First-principles data

[MACE-MPA-0 (machine-learned potential)] Zn₃CdO₄ (space group Cm, #8): volume = 13.5 Å^3/atom
[SevenNet-l3i5 (machine-learned potential)] NiMnAsBr (space group P3m1, #156), under 4 GPa pressure (remark: doubtful: it relaxed to a cell whose proportions differ from the given one's by over 8%): volume = 16.5 Å^3/atom
[PBEsol] ScKO₂ (space group R-3m, #166): volume = 13.5 Å^3/atom
[PBEsol] Mo₂W₃HfN₆ (space group P-3m1, #164), under 8 GPa pressure: volume = 9.9 Å^3/atom
[RPBE] Sc₂O₂Se (space group I4/mmm, #139): volume = 15.4 Å^3/atom
[PET-OMat-S (machine-learned potential)] Ni₂PtRuGe₄ (space group Pm, #6): volume = 14.8 Å^3/atom
[PBEsol+D3] Zn₂CaAs₂ (space group P-3m1, #164): volume = 19.9 Å^3/atom; vs lab value: volume = 21.03 Å³/atom (diffraction)
[PBE+U] NbCr₃Cu₂O₈ (space group P6₃mc, #186): volume = 11.1 Å^3/atom
[optB88-vdW] Pb₅SSe₂Te₂ (space group R3m, #160), (0001) plane strained biaxially by +2.4%: volume = 32.3 Å^3/atom
[PBEsol] Al₈CuPtIr₂ (space group C222, #21): volume = 15.6 Å^3/atom
[SevenNet-l3i5 (machine-learned potential)] L10 FeNi, under 5 GPa pressure: volume = 11.0 Å^3/atom; vs lab value: FeNi (P4/mmm) at ambient pressure: volume = 11.49 Å³/atom (diffraction)
[PET-MAD-S 1.6 (machine-learned potential)] PbSnCdSe3 (space group I4mm), at 4 GPa: volume = 25.1 Å^3/atom